compound & space group & system & theory & remark & result & experiment \\
\hline
triclinic Pt$_2$NiPdO$_8$ & P-1, triclinic & - & r2SCAN+rVV10 & - & harmonic mean of the directional hole effective masses 1.831 m_0 & - \\
trigonal NbMo$_3$CN$_3$ & P3m1, trigonal & - & SevenNet-0 (machine-learned potential) & - & bulk elastic modulus 319 GPa & - \\
orthorhombic KAuS$_2$ & Cmcm, orthorhombic & - & PET-OMat-S (machine-learned potential) & - & cell volume per atom 32.8 Å3/atom & - \\
CaAuAs & P-6m2 & - & AM05 & - & density of states within about 0.2 eV of the Fermi energy 0.293 states/eV per atom; Fermi velocity averaged over the Fermi surface 4.550 10⁵ m/s & - \\
orthorhombic Au$_3$Ag$_2$Zn & Cmmm, orthorhombic & -1% uniaxial strain along [100] & DFT-PBEsol & - & density of states within about 0.4 eV of the Fermi energy 0.275 states/eV per atom; total energy per atom referenced to zero strain 0.171 meV atom⁻¹; uniaxial tensile stress (negative in compression) -0.412 GPa & - \\
Ca3MgO12 & C2 & - & DFT (r2SCAN) & - & lattice parameter a 12.64 angstrom; cell length b 5.592 angstrom; unit-cell parameter c 5.768 angstrom; density 3.073 g/cm^3; average nearest-neighbor distance 1.663 angstrom; conventional unit-cell parameter β 116.8 degrees & - \\
tetragonal V$_5$W$_3$Pd$_4$ & I4mm, tetragonal & I4mm order with 67% unlike pairs & DFT (r2SCAN) & - & density of states within about 0.4 eV of the Fermi energy 0.761 states/eV per atom; E − E(I4mm order, 50% unlike pairs) -43.18 meV atom⁻¹ & - \\
cubic Na$_2$LiCoH$_6$ & Fm-3m, cubic & - & LDA (VWN) & - & electron effective mass m* 0.85 m_0 & - \\
cubic NpAl$_2$ & Fd-3m, cubic & - & DFT (LDA) & - & calculated energy band gap 0.00 eV & band gap = 0 eV (MgCu2 type, metallic, no gap) \\
rhombohedral BaGdS$_2$ & R-3m, rhombohedral & - & PET-OMat-S (machine-learned potential) & - & cell volume per atom 26.9 Å3/atom & - \\
spinel zinc gallate & - & +1.6% uniaxial strain along [001], other dimensions held & hybrid DFT (HSE06) & - & calculated direct gap E$_g$,dir 4.413 eV; total energy per atom referenced to zero strain 1.896 meV atom⁻¹; uniaxial tensile stress (negative in compression) 4.033 GPa & - \\
tetragonal SrCuSF & P4/nmm, tetragonal & - & hybrid DFT (HSE06) & - & cell volume per atom 17.0 Å3/atom & volume = 16.94 Å³/atom (diffraction) \\
tetragonal Rb$_2$FeF$_5$ & P4/mmm, tetragonal & -3% uniaxial strain along [001] & PET-OMat-S (machine-learned potential) & - & cell volume per atom 20.0 Å3/atom & unstrained Rb2FeF5 (Pnma): volume = 16.48 Å³/atom (diffraction) \\
monoclinic Pb$_3$Ti$_2$SnO$_9$ & Cm, monoclinic & -4.5% uniaxial strain along [001], other dimensions held & AM05 & - & calculated direct gap E$_g$,dir 2.511 eV & - \\
tetragonal HfZrTi$_2$Mn$_2$Ru$_2$ & P-4m2, tetragonal & - & WC & - & magnetization M 0.07 μB/atom & - \\
double perovskite Cs$_2$AgAsCl$_6$ & - & on the lattice of Cs2AgSbCl6 & vdW-DF-cx & - & calculated energy band gap 1.28 eV & - \\
Rb$_4$SSe$_4$Te & Cm & +0.8% biaxial strain in the (100) plane & DFT (r2SCAN) & - & cell volume per atom 35.4 Å3/atom & - \\
rhombohedral CuIn$_2$PtO$_6$ & R3, rhombohedral & - & r2SCAN-L & - & density of states within about 0.2 eV of the Fermi energy 0.396 states/eV per atom; spin polarization around the Fermi energy -99.92 %; highest spin magnetic moment among all atomic sites 0.578 Bohr magnetons & - \\
PdNiSn4 & P4/mmm & +0.75% uniaxial strain along [001] & BLYP & - & density of states within about 0.2 eV of the Fermi energy 0.499 states/eV per atom; total energy per atom referenced to zero strain 0.392 meV atom⁻¹; uniaxial tensile stress (negative in compression) 0.510 GPa & - \\
trigonal In$_5$Ga$_3$Te$_4$Se$_4$ & P3m1, trigonal & - & MACE-MPA-0+D3(BJ) (machine-learned potential) & - & cell volume per atom 30.5 Å3/atom & - \\
monoclinic mercury(II) cyanamide & P2$_1$/c, monoclinic & -0.5% biaxial strain in the (001) plane & hybrid DFT (HSE06) & - & calculated direct gap E$_g$,dir 3.255 eV; median optical excitation energy 7.774 eV & - \\
trigonal Ge$_2$Bi$_2$S$_5$ & P-3m1, trigonal & -1.2% biaxial strain in the (0001) plane & rev-vdW-DF2 & - & calculated energy band gap 0.62 eV & - \\
orthorhombic Mg$_2$AsN$_3$ & Cmc2$_1$, orthorhombic & +1.12% shear strain between [100] and [001] & HLE17 & - & calculated energy band gap 3.21 eV & - \\
rhombohedral Na$_2$MgHgF$_6$ & R3, rhombohedral & R3 order with 77% unlike pairs & rMS-RPBEl & doubtful & harmonic mean of the directional hole effective masses 5.115 m_0 & - \\